Calculated properties

Task: estimate the PET-OMat-S (machine-learned potential) result for a 2D form of SnS (both in-plane lattice constants changed by +1.5%) (remark: without LO-TO splitting).
Answer: highest zone-center phonon frequency 296 cm⁻¹

Task: estimate the PBEsol result for Ga2NAs (space group Cm).
Answer: volume 16.3 Å³ per atom

Task: estimate the HSE06@PBE result for Ga4Al3As7 (space group Cm) (biaxial ε_∥ = +1.2%, (100) plane).
Answer: computed smallest direct gap 1.725 eV

Task: estimate the PBE0 result for CsRbSnF6 (space group P3m1) (fixed CsRbTiF6 cell).
Answer: computed band gap 8.59 eV

Task: estimate the r2SCAN result for half-Heusler TiCoSb (space group F-43m) (at 4 GPa) (remark: without LO-TO splitting).
Answer: highest zone-center phonon frequency 274 cm⁻¹
As measured, TiCoSb (half-Heusler, F-43m) at ambient pressure has a highest zone-centre phonon of 264 cm⁻¹ (300 K, Raman spectroscopy).

Task: estimate the rev-vdW-DF2 result for As2AlB3N6 (space group P3m1) (at 2 GPa).
Answer: density of states within about 0.4 eV of the Fermi level 0.193 states/eV per atom

Q: What does LDA give for Ti2Pd3AlI2 (space group I-4m2)?
A: The density of states within about 0.2 eV of the Fermi level is 0.918 states/eV per atom.

Task: estimate the PBE result for Pb6S3SeTe2 (space group C2/m).
Answer: bulk modulus 46 GPa